DFT results

perite (PbBiO2Cl) by HSEsol => computed least direct gap 3.00 eV [experiment: optical gap 2.45 eV (at an unstated temperature, by diffuse reflectance, on a powder)]
KCu3S2 in C2/m, on the r2SCAN structure by HISS => computed least direct gap 2.10 eV [experiment: band gap 1.46 eV (powder, UV-vis absorption)]
orthorhombic lithium indium sulfide, r2SCAN-optimized structure by QSGW with the vertex => computed least direct gap 4.09 eV [experiment: band gap 3.6 eV]
CaWO4 in I41/a by r²SCAN => computed least direct gap 4.56 eV
defect stannite HgIn2Te4 by r²SCANh => computed least direct gap 1.34 eV [experiment: band gap 0.9 eV (defect stannite, single crystal, 300 K, direct, E perpendicular to c, electroreflectance)]
KH3Se2O6 (potassium trihydrogen selenite) in Pbcn, No. 60, cell and ions relaxed in r2SCAN+rVV10 by evGW0 => computed least direct gap 7.97 eV [experiment: optical gap 4.88 eV (single crystal, 293 K, optical absorption edge)]
tetragonal CsO2 in I4/mmm by PBE0 => computed least direct gap 3.31 eV
wurtzite beryllia in P6_3mc, No. 186 by HSE06 => computed least direct gap 9.64 eV [experiment: band gap 10.5 eV]
chalcostibite copper antimony disulfide in Pnma, No. 62 by HSE06+D3 => computed least direct gap 1.88 eV [experiment: smallest direct gap 1.45 eV (powder, diffuse reflectance)]
iridarsenite (iridium diarsenide) by HSE06 => computed least direct gap 1.64 eV
cubic La2O3 in Ia-3 by r²SCAN0 => computed least direct gap 6.04 eV [experiment: La2O3 (C-form, Ia-3): optical gap 5.6 eV (film, onset of strong absorption, UV absorption edge)]
KGaSnSe4 in I222, No. 23 by r²SCAN0 => computed least direct gap 3.76 eV [experiment: KGaSnSe4 (γ, cubic, Pa-3): band gap 2.1 eV]